{"formula": "MoCu2O4", "sg": "Cmc21, No. 36", "xc": "r2SCAN+U", "atomic volume [Å³/atom]": 13.1}
{"formula": "InBaI3", "sg": "Pnma, No. 62", "xc": "DFT (r2SCAN)", "atomic volume [Å³/atom]": 43.5}
{"formula": "monoclinic Cu2SiS3", "sg": "Cc", "xc": "hybrid DFT (HSE06)", "atomic volume [Å³/atom]": 17.8}
{"formula": "CaK2Br4", "sg": "Pbam, No. 55", "xc": "r2SCAN+rVV10", "atomic volume [Å³/atom]": 33.6}
{"formula": "Pd3La7", "sg": "P63mc, No. 186", "xc": "DFT (r2SCAN)", "atomic volume [Å³/atom]": 30.8}
{"formula": "Pd3Bi2S6", "sg": "P-3m1, No. 164", "xc": "rev-vdW-DF2", "atomic volume [Å³/atom]": 21.4}
{"formula": "Lu6WO12", "sg": "R-3", "xc": "DFT (r2SCAN)", "atomic volume [Å³/atom]": 12.9}
{"formula": "Ti3BO", "sg": "Pmn21, No. 31", "xc": "DFT (r2SCAN)", "atomic volume [Å³/atom]": 11.6}
{"formula": "Ni18SiSb17", "sg": "Cm", "xc": "DFT (r2SCAN)", "atomic volume [Å³/atom]": 17.1}
{"formula": "Ba2Mg2Zn2B3As4N3", "sg": "P-1", "xc": "DFT (r2SCAN)", "atomic volume [Å³/atom]": 19.6}
{"formula": "MgPtO2(OH)2", "sg": "P42/m", "xc": "DFT (r2SCAN)", "atomic volume [Å³/atom]": 10.4}
{"formula": "lead monosulfide", "sg": "P-1, No. 2", "expt.": "PbS (Fm-3m): volume 26.06 Å³/atom (250 K, diffraction)", "xc": "r2SCAN+rVV10", "atomic volume [Å³/atom]": 26.6}